With DFT-PBEsol, we obtain for Zr2Ag (space group I4/mmm) a volume of 20.6 Å³ per atom. Measurements on it find a volume of 21.08 Å³/atom (diffraction).
Calculations on cubic Li₂MgGa (space group F4̄3m) with DFT-r2SCAN yield a volume of 17.1 Å³ per atom.